1. tetragonal VNi8 (I4/mmm): MVS (remark: doubtful) density of states within about 0.2 eV of the Fermi level 1.020 states/eV per atom, spin polarisation near the Fermi level -68.86 %, largest spin moment on one atom 0.751 μB
2. triclinic C6H10Cl4N4Pt (P-1), under 1.5 GPa pressure: r2SCAN+D3(BJ)-ATM volume 11.4 Å³ per atom [lab value: C6H10Cl4N4Pt (P-1) at ambient pressure: volume 12.15 Å³/atom (293 K, diffraction)]
3. trigonal MgHgCdS3 (P3m1): PET-MAD-S 1.6+D3(BJ) (machine-learned potential) lowest optical phonon at the zone centre (negative if imaginary) 19.16 cm⁻¹
4. cubic HfFe4Zr (F-43m), -1% [001] uniaxial strain: r2SCAN+rVV10 volume 14.5 Å³ per atom
5. Ba3SrPd4Te4 (C2), +1.5% biaxial strain in the (010) plane: r²SCAN energy relative to the unstrained cell 3.357 meV/atom, mean in-plane stress, positive in tension 1.272 GPa
6. orthorhombic Sn2STe (Amm2), lattice parameters set to Pb2STe values: HSE calculated smallest direct gap 0.901 eV
7. Sr2Ni2SnSi3 (Cm), -1.5% uniaxial strain along [100]: HSE volume 19.5 Å³ per atom
8. Ag4Ga4SeSTe6 (Pm): r²SCAN density of states within about 0.4 eV of the Fermi level 0.407 states/eV per atom